Computed values

## Ga4In2S3Te3 (Cm, No. 8)
HSE12s results
computed electronic band gap: 1.96 eV

## SrLa2S2F4 (I4/mmm), (100) surface, 4.0 Å film
r²SCAN+SOC results
computed electronic band gap: 3.81 eV

## AlCuPdZn (P4mm, No. 99), (110) surface plane, 6.4 Å slab
HISS results
computed electronic band gap: 0.00 eV

## HfS4Se2Sn2 (C2/m, No. 12)
HSE12s results
computed electronic band gap: 1.26 eV

## Ca3CuRh (Pmmn, No. 59), (100) surface plane, 12.6 Å slab
HISS results
computed electronic band gap: 0.00 eV

## SnTi3 (Cmcm, No. 63), (010) surface plane, 15.6 Å slab
HSEsol results
computed electronic band gap: 0.00 eV

## SiTeV (P4/nmm, No. 129)
LDA results
computed electronic band gap: 0.00 eV

## K4AuCuAs2 (C2/m)
DD-RSH-CAM results
computed electronic band gap: 2.11 eV

## ordered Cd0.6Zn0.4Se (Cm, No. 8)
HISS results
computed electronic band gap: 2.15 eV
experiment: Cd0.6Zn0.4Se (alloy, hexagonal wurtzite, P63mc): band gap 2.2 eV (film, 300 K, optical transmission)

## ordered Cd0.2Zn0.8O (I-4, No. 82), (100) surface plane, 7.3 Å slab
HSE03 results
computed electronic band gap: 2.07 eV

## O2V (P-1, No. 2), (100) surface plane, 9.2 Å slab
PBEsol results
computed electronic band gap: 0.00 eV
experiment: bulk O2V (P-1): band gap 0.6 eV (infrared micro-reflectance and micro-ellipsometry)

## ordered Mo0.75W0.25 (Fm-3m, No. 225)
r2SCAN results
computed electronic band gap: 0.00 eV

## Ag3Al, (11-20) film, about 9 Å thick, with Mg for the outermost Ag
HSE06 results
computed electronic band gap: 0.00 eV

## Li3PSSe3 (Cm, No. 8)
CAM-B3LYP results
computed electronic band gap: 6.11 eV

## Lu4S3O4 (Amm2)
r2SCAN results
computed electronic band gap: 2.25 eV

## CuO (P42/mmc)
PBEsol+DMFT results
computed electronic band gap: 2.55 eV

## AlFeRuTa (F-43m, No. 216), (110) surface plane, 4.2 Å slab
r2SCAN results
computed electronic band gap: 0.00 eV

## BCoNi2 (P1, No. 1)
HISS results
computed electronic band gap: 0.00 eV

## AlRh2Ti (I4/mmm, No. 139), (100) surface plane, 8.2 Å slab
HSE06 results
computed electronic band gap: 0.00 eV

## Cu4P2Y (P42/mnm, No. 136), (001) surface plane, 3.7 Å slab
HSE06 results
computed electronic band gap: 0.00 eV

## BaFMnP (P4/nmm, No. 129), (100) surface plane, 7.9 Å slab
mBEEF results
computed electronic band gap: 0.00 eV

## Pt2Se8SnTa (Pm, No. 6), freestanding sheet, number of layers: 1
r2SCAN results
computed electronic band gap: 0.00 eV

## AgPdZn2 (Fm-3m, No. 225), (110) surface plane, 10.8 Å slab
HSE06 results
computed electronic band gap: 0.00 eV

## PdTaTe2 (P21/c, No. 14)
r²SCAN+D3(BJ) results
computed electronic band gap: 0.00 eV

## As2GeNi5 (Immm, No. 71), (001) surface plane, 5.6 Å slab
HSE06 results
computed electronic band gap: 0.00 eV

## AsGaIn4P4 (Imm2, No. 44), (100) surface plane, 8.2 Å slab
HSE06 results
computed electronic band gap: 1.79 eV

## Ca2O7Ta2 (C2/m, No. 12), (110) surface plane, 10.9 Å slab
AM05 results
computed electronic band gap: 4.26 eV

## CMg2Y6 (C2/m, No. 12)
r2SCAN results
computed electronic band gap: 0.00 eV

## InV2 (I4/mmm, No. 139), (100) surface plane, 4.7 Å slab
HSE06 results
computed electronic band gap: 0.00 eV

## AlIn4PSb4 (Imm2, No. 44), (100) surface plane, 6.7 Å slab
PBEsol results
computed electronic band gap: 0.27 eV

## V2Rh3 (Immm), (110) surface, 4.3 Å film
HSE06 results
computed electronic band gap: 0.00 eV

## CaIrLa2 (R-3m, No. 166), (11-20) surface plane, 8.3 Å slab
PBEsol results
computed electronic band gap: 0.00 eV